First-principles data

compound, space group, system, theory, remark, result, experiment
Zr6FeGaSn, P-6, -, PET-OMAD-S (machine-learned potential), -, volume 20 Å³ per atom, -
wurtzite AlAs, -, "uniaxially strained by +2% along [0001], zero transverse strain", DFT (PBEsol), -, "hole mass (harmonic mean over directions) 0.264 m_e; energy relative to the unstrained cell 4.017 meV/atom; uniaxial stress, positive in tension 2.832 GPa", -
spinel Ge₂N₄Si, -, "-2.25% (001) biaxial strain, out-of-plane dimension fixed", DFT-LDA, -, "energy relative to the unstrained cell 19.29 meV/atom; mean in-plane stress, positive in tension -15.87 GPa", -
rhombohedral ordered GaSe₀.₅S₀.₅, R3m, -, HSE06@PBE, -, calculated band gap 2.1 eV, -
monoclinic Mo₂Se₆Ta, Cm, "-2.4% (001) biaxial strain, out-of-plane dimension fixed", OFR2, -, density of states within about 0.2 eV of the Fermi level 0.429 states/eV per atom, -
orthorhombic FeMnNi₃, Imm2, -, PET-OMat-S (machine-learned potential), -, volume 11 Å³ per atom, -
cubic BaS₃V, Pm3̄m, -, r2SCAN meta-GGA, -, volume 21 Å³ per atom, BaS3V (P63/mmc): volume 22.06 Å³/atom (diffraction)
tetragonal BIn₂LaRu₂, P4/mmm, -, HSE06 hybrid DFT, -, calculated band gap 0.0 eV, -
AlAsSiS, P3m1, -, PET-OMAD-S+D3(BJ) (machine-learned potential), doubtful: it relaxed to a cell whose proportions differ from the given one's by over 8%, lowest optical phonon at the zone centre (negative if imaginary) 60.05 cm⁻¹, -
rhombohedral LiO₆Ti₂Y, R3, keeping the LiScTi₂O₆ lattice, DD-RSH-CAM, -, calculated smallest direct gap 6.019 eV, -
hexagonal CTi, P6₃/mmc, -, WC, -, volume 11 Å³ per atom, CTi (Fm-3m): volume 10.13 Å³/atom (diffraction)
cubic PtRe₃, Pm3̄m, -, rMS-RPBEl, -, density of states within about 0.2 eV of the Fermi level 0.857 states/eV per atom; mean Fermi velocity 4.768 10⁵ m/s, -
Mg2ZrCu, Cmcm, -, DFT (PBEsol), -, volume 19 Å³ per atom, -
InSnO3, P-31m, -0.8% biaxial strain in the (0001) plane, HSE12, -, calculated smallest direct gap 2.936 eV; median energy of the optical transitions 8.367 eV, -
triclinic C₂₂H₁₂O₂, P1, -, HSE06+D3(BJ), -, calculated smallest direct gap 2.034 eV; hole mass (harmonic mean over directions) 3.340 m_e, -
monoclinic ordered Sr₀.₅Ba₀.₅O₂, C2/m, -, MACE-MPA-0 (machine-learned potential), -, energy of formation -2.0 eV per atom, -